Simulation summary

* MoAl5 [P6322], Ga substituting for Al (site 2 of 3), 1 in 30: DFT-r2SCAN lattice constant a 4.873 Å, lattice constant c 8.820 Å, mean distance from the doped site to its 12 nearest neighbours 2.783 Å, change in volume per atom 0.077 %
* 3R-S2W, 2D slab, 3-layer slab: PBE+D3(BJ) (remark: doubtful) ionization potential 5.2 eV [lab value: S2W (R3m): ionisation energy 5.74 eV (film, 1 layer)]
* InS [P-6m2, no. 187], 2D slab, 2-layer slab: PBE0@PBE electron affinity 4.1 eV
* In2PAs [I-42d], (110) surface, 8.6 Å film: DFT-PBE electron affinity 4.1 eV
* PbPdSr4 [Pmn2_1, no. 31]: vdW-DF-cx (remark: doubtful: it includes the strain energy of another functional's geometry) formation energy -0.5 eV per atom
* S3Se3Sn2Ta [Cm, no. 8], 2D slab, 2-layer slab: r2SCAN+D3(BJ)+SOC (remark: doubtful) work function 5.5 eV
* Cl2NbS2 [C2/m, no. 12], 2D slab, 2-layer slab: PBE+D3(BJ) electron affinity 4.0 eV
* AlGa5N6 [Cm, no. 8], neutral v_N center (site 2 of 6), 36-atom supercell: PBE+D4 (remark: doubtful: the moment doesn't fit the electron count, so bands are partly filled on this k-mesh) computed widest gap near the Fermi level 2.197 eV, computed gap between filled and empty levels 0.000 eV
* GeMgO3 [C2/m, no. 12]: PBE+D3(BJ) mean electron effective mass 0.35 electron masses
* As3B2Ga(110) surface [Cmc2_1, no. 36], 16.1-Å-thick slab: HSEsol electron affinity 3.8 eV
* Bi2Li9Sb [Immm, no. 71]: vdW-DF2 formation energy -0.6 eV per atom
* ordered W0.5Mo0.5Te2 [P-6m2, no. 187], Fe_W center, substitution level 1/4: PET-OMat-S (machine-learned potential) (remark: doubtful: it includes the strain energy of another functional's geometry) substitution energy 0.8 eV
* D024 Pd3Ti(0001) surface, 11.3-Å-thick slab: DFT (LDA) (remark: doubtful: it includes the strain energy of another functional's geometry) surface energy 2.1 J/m²
* C3Hf2Ti [P-3m1, no. 164], neutral C_i center, 24-atom supercell: DFT-PBE density of states within about 0.4 eV of the Fermi level 0.196 states/eV per atom
* Ti3CN2 [P-3m1], (10-10) surface, 5.2 Å film: optB88-vdW density of states within about 0.2 eV of the Fermi level 0.523 states/eV per atom
* Sc4InN5 [R-3m], neutral In-on-Sc antisite (site 2 of 2), 30-atom cell, from the pure elements: DFT-PBEsol formation energy 4.8 eV
* SiTa2Zn [Pmmm, no. 47]: DFT-PBE density of states within about 0.4 eV of the Fermi level 0.445 states/eV per atom
* CaF2-type CoSi2: DFT-PBE density of states within about 0.2 eV of the Fermi level 0.334 states/eV per atom, mean Fermi velocity 7.658 10⁵ m/s
* Ga6NP5 [P31m, no. 157]: WC (remark: doubtful: it includes the strain energy of another functional's geometry) energy of mixing from GaP and GaN in the P3m1 structure 62.71 meV/atom
* GaInSeTe [P3m1, no. 156]: PET-OMat-S+D3(BJ) (machine-learned potential) shear modulus (Hill average) 15.29 GPa, Young's modulus (Hill average) 38.77 GPa, elastic constant C11 65.29 GPa, elastic constant C12 21.12 GPa, elastic constant C13 11.38 GPa, elastic constant C33 41.16 GPa
* GeSi2 [Cm, no. 8], neutral Si_Ge center (site 3 of 4), supercell size: 36 atoms, chemical potential limit: Ge-rich: vdW-DF-C09 (remark: doubtful: it includes the strain energy of another functional's geometry) formation energy -0.1 eV
* HgS6Te2Zn7 [P3m1, no. 156], neutral v_Zn center (site 1 of 7), 48-atom cell, chemical potentials of the pure elements: DFT-PBE (remark: doubtful: it includes the strain energy of another functional's geometry) formation energy 1.5 eV
* SnGeO4 [P-421m], (001) surface, 18.3 Å film: DFT-PBE (remark: doubtful: it includes the strain energy of another functional's geometry) surface energy 2.1 J/m²
* Cr2Cl3Br3 [R3], sheet, 2 layers: DFT (LDA) (remark: doubtful) ionization potential 5.9 eV
* AsGaIn2Sb2 [Cm, no. 8]: PET-OMat-S (machine-learned potential) volume 32 Å³ per atom
* Na2PS3 [C2/m]: DFT-PBEsol computed widest gap near the Fermi level 2.658 eV, computed gap between filled and empty levels 2.658 eV
* sapphire (Al2O3), (0001)-oriented surface, 4.4-Å-thick slab: HSE06@PBE computed band gap 5.0 eV [lab value: bulk Al2O3 (α, R-3c): band gap 8.8 eV (direct)]
* β-BaZn2As2 [I4/mmm], neutral Zn vacancy, 25-atom cell: DFT-r2SCAN (remark: doubtful) density of states within about 0.4 eV of the Fermi level 0.285 states/eV per atom
* C2HfNb(10-10) surface [R-3m, no. 166], 3.7-Å-thick slab: DFT-PBEsol work function 3.3 eV
* Ge2Sb2Te5(010) surface [Cm, no. 8], 12.0-Å-thick slab: DFT-PBEsol electron affinity 4.2 eV
* GaSbV(0001) surface [P3_112, no. 151], 11.6-Å-thick slab: DFT-PBEsol net magnetic moment 0.2 μB per atom
* Sc3AlN4 [Pmmm], neutral N vacancy (site 3 of 3), under +0.75% of biaxial strain in the (100) plane ({110} on the underlying cubic axes), 32-atom cell, from the pure elements: DFT-PBEsol formation energy 4.0 eV